Simulation summary

NaMg2Zr2N in P-3m1 by r2SCAN -> ΔH_f -0.63 eV per atom
Ba6AgS5 in P-3m1 by PBEsol -> ΔH_f -1.78 eV per atom
trigonal Ac5RbP4Te2 in P-3m1, #164 by r2SCAN -> ΔH_f -1.73 eV per atom
rhombohedral NaTaB2O6 in R-3, #148 by r²SCAN+rVV10 -> ΔH_f -2.77 eV per atom
rhombohedral PbZn2O4 (lead zinc oxide) in R-3, #148 by r2SCAN -> ΔH_f -1.26 eV per atom
ZrCuSiAs-type ZnLaAsO in P4/nmm, #129 by r²SCAN+rVV10 -> ΔH_f -2.11 eV per atom
tetragonal Zn5TeS6 in P4_2/mmc, #131 by r²SCAN+rVV10 -> ΔH_f -0.76 eV per atom
K3BiO in P21/m by r²SCAN+rVV10 -> ΔH_f -0.98 eV per atom
monoclinic LiBiO4H2 in C2/m, #12 by r²SCAN+rVV10 -> ΔH_f -1.26 eV per atom
trigonal Pd8InB (palladium indium boride) in P-3m1, #164 by PBEsol -> ΔH_f -0.30 eV per atom
monoclinic intermetallic Pt4Ag3Au5 in Cm, #8 by r2SCAN -> ΔH_f -0.04 eV per atom
rhombohedral La2PN in R-3m, #166 by HSEsol -> ΔH_f -1.48 eV per atom
triclinic BeHfMg11Si11As24 in P1, #1 by r²SCANh -> ΔH_f -0.43 eV per atom
trigonal ScTe3 (scandium telluride) in P3m1, #156 by r²SCAN+D4 -> ΔH_f -0.69 eV per atom
RaSrTa2O7 in Immm by HSE06 -> ΔH_f -3.12 eV per atom
tetragonal TiGe2O6 in P4_2/mnm, #136 by r2SCAN -> ΔH_f -2.29 eV per atom
orthorhombic AlNbReO6 (aluminum niobium rhenium oxide) in Cmmm, #65 by r2SCAN -> ΔH_f -2.54 eV per atom
orthorhombic PaVO5 (protactinium vanadium oxide) in Pma2, #28 by r2SCAN -> ΔH_f -3.20 eV per atom
monoclinic W9TeO30 in P2_1/m, #11, spin polarization neglected by HSE06 -> ΔH_f -1.97 eV per atom
monoclinic Ni3Se4O15 in C2/c, #15 by r²SCAN+U+rVV10 -> ΔH_f -0.86 eV per atom
cubic intermetallic Sc12Co6Bi in Im-3, #204 by r2SCAN -> ΔH_f -0.26 eV per atom
monoclinic SnMgNaKSe4 in P2/c, #13 by r²SCAN+rVV10 -> ΔH_f -1.11 eV per atom
hexagonal MoHf15Mg15NaB64 in P6/mmm, #191 by PBEsol -> ΔH_f -0.55 eV per atom
trigonal Rb2WSb6O24I2 in P-3m1, #164 by HSE06+D3 -> ΔH_f -1.29 eV per atom
tetragonal AlGaTeO6 in P4_2nm, #102 by r2SCAN -> ΔH_f -2.02 eV per atom
SrBe4O5 in P321 by r2SCAN -> ΔH_f -2.95 eV per atom
monoclinic Ca2NiV2O9 (calcium nickel vanadium oxide) in P2_1/m, #11 by r²SCAN+U -> ΔH_f -2.39 eV per atom
cubic Li4BaAl6O12 (lithium barium aluminum oxide) in I-43m, #217 by r2SCAN -> ΔH_f -2.86 eV per atom
rhombohedral ordered Ba0.375Ca0.625Te in R-3m, #166 by r²SCAN+rVV10 -> ΔH_f -1.96 eV per atom
tetragonal LaCuSb2 (lanthanum copper antimonide) in P4/nmm, #129 by r²SCAN+rVV10 -> ΔH_f -0.84 eV per atom
Mo2N in I41/amd by r2SCAN -> ΔH_f -0.32 eV per atom; vs experiment: formation enthalpy -81.9 kJ/mol (at 298 K, by combustion calorimetry)
tetragonal Li4Cs2Se2S in I4/mmm, #139 by HSE06 -> ΔH_f -1.31 eV per atom